DFT results

| compound | symmetry | system | theory | remark | result | measured |
|---|---|---|---|---|---|---|
| ilmenite NaO₃Sb | - | - | PBEsol | - | lattice parameter a 5.335 Å; c lattice constant 16.02 Å | a = 5.33, c = 15.98 Å (E2_2 (ilmenite type)) |
| AuAg3 | C2/m | - | LDA | - | lattice parameter a 18.60 Å; unit-cell parameter b 2.845 Å; c lattice constant 4.904 Å; mass density 13.38 g/cm^3; mean nearest-neighbour distance 2.818 Å; lattice angle β of the conventional cell 95.21 degrees | - |
| normal spinel Ga₂MgO₄ | - | In-for-Mg substitution (In_{Mg}), site fraction 1/4 | LDA | - | lattice parameter a 8.363 Å; ⟨d_NN⟩ (dopant site, 4-fold coordination) 2.072 Å; per-atom volume change ΔV/V_0 3.756 % | - |
| ceria (CeO₂) | Fm3̄m, cubic | N-for-O substitution (N_{O}), dopant: N, 25% | PBE | - | lattice parameter a 5.496 Å; ⟨d_NN⟩ (dopant site, 4-fold coordination) 2.385 Å; per-atom volume change ΔV/V_0 1.799 % | - |
| rhombohedral GaLaO₃ | - | Si-for-Ga substitution (Si_{Ga}), site fraction 1/6 | PBE | - | lattice parameter a 5.577 Å; c lattice constant 13.59 Å; ⟨d_NN⟩ (dopant site, 6-fold coordination) 1.845 Å; per-atom volume change ΔV/V_0 -0.038 % | - |
| ordered K₀.₅Li₀.₅NbO₃ | P1, triclinic | - | PBE | - | lattice parameter a 5.356 Å; unit-cell parameter b 5.356 Å; c lattice constant 6.988 Å | - |
| Ge₃Si₂Sn | P3m1, trigonal | Ga-for-Si substitution (Ga_{Si}) (site 2 of 2), site fraction 1/8 | PBE | - | lattice parameter a 4.085 Å; c lattice constant 10.17 Å; ⟨d_NN⟩ (dopant site, 4-fold coordination) 2.476 Å; per-atom volume change ΔV/V_0 0.118 % | - |
| ordered Hf₀.₅Zr₀.₅N | P6̄m2, hexagonal | C-for-N substitution (C_{N}), dopant: C, 5.56% | PBE | - | lattice parameter a 3.176 Å; c lattice constant 5.476 Å; ⟨d_NN⟩ (dopant site, 6-fold coordination) 2.283 Å; per-atom volume change ΔV/V_0 0.394 % | - |
| GaAl3O6 | R3 | Ge substituting for Ga, 1 in 4 | PBEsol | - | lattice parameter a 4.853 Å; c lattice constant 13.15 Å; ⟨d_NN⟩ (dopant site, 6-fold coordination) 2.080 Å; per-atom volume change ΔV/V_0 1.112 % | - |
| BrCdS₂Sb | C2/m, monoclinic | Se-for-Br substitution (Se_{Br}), dopant: Se, 25% | r2SCAN | - | lattice parameter a 12.96 Å; unit-cell parameter b 3.941 Å; c lattice constant 9.874 Å; ⟨d_NN⟩ (dopant site, 2-fold coordination) 2.703 Å; per-atom volume change ΔV/V_0 -0.226 % | - |
| ordered Ga₀.₃₇₅Al₀.₆₂₅P | P3m1, trigonal | S-for-P substitution (S_{P}) (next to 2 Al and 2 Ga), site fraction 1/16 | PBEsol | - | lattice parameter a 7.726 Å; c lattice constant 6.304 Å; ⟨d_NN⟩ (dopant site, 4-fold coordination) 2.429 Å; per-atom volume change ΔV/V_0 0.061 % | - |
| ε-Ag3Sn | Pmmn | In substituting for Sn, 12.5% In | PBE | - | lattice parameter a 4.870 Å; unit-cell parameter b 6.095 Å; c lattice constant 5.215 Å; ⟨d_NN⟩ (dopant site, 12-fold coordination) 3.007 Å; per-atom volume change ΔV/V_0 -0.372 % | - |
| Fe₃O₄ | I4₁/amd, tetragonal | Cu-for-Fe substitution (Cu_{Fe}) (4-fold site), site fraction 1/12 | r2SCAN | - | lattice parameter a 5.919 Å; c lattice constant 8.376 Å; ⟨d_NN⟩ (dopant site, 4-fold coordination) 1.973 Å; per-atom volume change ΔV/V_0 0.652 % | - |
| HfTiO4 | C2/m | - | PBE | - | lattice parameter a 12.73 Å; unit-cell parameter b 3.881 Å; c lattice constant 6.848 Å; mass density 5.955 g/cm^3; mean nearest-neighbour distance 1.913 Å; lattice angle β of the conventional cell 106.8 degrees | HfTiO4 (Pbcn): density 7.21 g/cm³ |
| alpha-cristobalite SiO2 | P41212 | Sb substituting for Si, 12.5% Sb | PBE | - | lattice parameter a 5.114 Å; c lattice constant 7.438 Å; ⟨d_NN⟩ (dopant site, 4-fold coordination) 1.998 Å; per-atom volume change ΔV/V_0 5.827 % | - |
| AlB2-type MgB2 | P6/mmm | Cd substituting for Mg, 1 in 8 | PBE | - | lattice parameter a 3.086 Å; c lattice constant 3.563 Å; ⟨d_NN⟩ (dopant site, 12-fold coordination) 2.560 Å; per-atom volume change ΔV/V_0 2.057 % | - |
| gamma-GaSe | R3m, rhombohedral | Cl-for-Se substitution (Cl_{Se}) (site 1 of 2), -1% (0001) epitaxial strain, dopant fraction 1/14 | PBE+D3(BJ) | - | lattice parameter a 3.742 Å; c lattice constant 23.93 Å; ⟨d_NN⟩ (dopant site, 3-fold coordination) 2.546 Å; per-atom volume change ΔV/V_0 -0.260 % | - |
| Co₂Fe₃Mn₃ | P4̄m2, tetragonal | - | PBEsol | doubtful | lattice parameter a 3.955 Å; c lattice constant 5.612 Å | - |
| ordered In₀.₆Al₀.₄P | Cm, monoclinic | - | PBE | - | lattice parameter a 7.069 Å; unit-cell parameter b 4.082 Å; c lattice constant 16.86 Å | - |
| Si5C3Ge2 | Cm | - | PBE | - | lattice parameter a 5.693 Å; unit-cell parameter b 3.287 Å; c lattice constant 14.96 Å | - |
| MgSb2 | P21/m | - | PBEsol | - | lattice parameter a 4.579 Å; unit-cell parameter b 4.032 Å; c lattice constant 8.443 Å; mass density 5.713 g/cm^3; mean nearest-neighbour distance 2.929 Å; lattice angle β of the conventional cell 93.04 degrees | - |
| orthorhombic Ag₈Se₆Sn | - | - | PBE | - | lattice parameter a 8.102 Å; unit-cell parameter b 7.929 Å; c lattice constant 11.23 Å | a = 11.07 Å (β', 298 K, on the paper's own axes) |
| Ta3S2 | Aem2 | Ti substituting for Ta (site 4 of 4), 1 in 24 | PBE | - | lattice parameter a 7.519 Å; unit-cell parameter b 17.39 Å; c lattice constant 5.644 Å; ⟨d_NN⟩ (dopant site, 3-fold coordination) 2.430 Å; per-atom volume change ΔV/V_0 -0.134 % | - |
| CoGe₆NiRu | P3m1, trigonal | - | PBE | - | lattice parameter a 4.069 Å; c lattice constant 10.13 Å; mass density 7.483 g/cm^3; mean nearest-neighbour distance 2.469 Å; minimum interatomic distance 2.412 Å | - |
| AlInN₃Sc | P3̄m1, trigonal | Ti-for-Sc substitution (Ti_{Sc}), site fraction 1/8 | r2SCAN | - | lattice parameter a 3.115 Å; c lattice constant 15.27 Å; ⟨d_NN⟩ (dopant site, 6-fold coordination) 2.175 Å; per-atom volume change ΔV/V_0 -0.625 % | - |
| wurtzite InP | P63mc | - | PBEsol | - | lattice parameter a 4.149 Å; c lattice constant 6.811 Å; mass density 4.768 g/cm^3; mean nearest-neighbour distance 2.543 Å; minimum interatomic distance 2.543 Å | InP (P63mc): a = 4.142, c = 6.801 Å (nanostructure, X-ray diffraction); InP (zincblende, F-43m): density 4810 kg/m³ (298 K) |
| TiNb3Mo2C3 | P3m1 | V substituting for Ti, 1 in 4 | PBE | - | lattice parameter a 3.092 Å; c lattice constant 14.50 Å; ⟨d_NN⟩ (dopant site, 3-fold coordination) 2.059 Å; per-atom volume change ΔV/V_0 -0.540 % | - |
| ordered PbTe₀.₅S₀.₅ | P4/mmm, tetragonal | Sb-for-Te substitution (Sb_{Te}), site fraction 1/8 | PBEsol | - | lattice parameter a 4.380 Å; c lattice constant 6.190 Å; ⟨d_NN⟩ (dopant site, 6-fold coordination) 3.059 Å; per-atom volume change ΔV/V_0 -0.737 % | - |
| Al2AsSb | F-43m | - | PBEsol | - | lattice parameter a 11.86 Å | - |
| cuprite-type Ag₂O | Pn3̄m, cubic | N-for-O substitution (N_{O}), site fraction 1/8 | LDA | - | lattice parameter a 4.626 Å; ⟨d_NN⟩ (dopant site, 4-fold coordination) 1.956 Å; per-atom volume change ΔV/V_0 -0.824 % | - |
| CuPt-ordered GaAs₀.₅Sb₀.₅ | - | P-for-As substitution (P_{As}), site fraction 1/7 | PBEsol | - | lattice parameter a 4.156 Å; c lattice constant 20.39 Å; ⟨d_NN⟩ (dopant site, 4-fold coordination) 2.423 Å; per-atom volume change ΔV/V_0 -0.883 % | - |
| N₃PSn | Amm2, orthorhombic | - | PBE | - | lattice parameter a 3.028 Å; unit-cell parameter b 5.505 Å; c lattice constant 8.463 Å | - |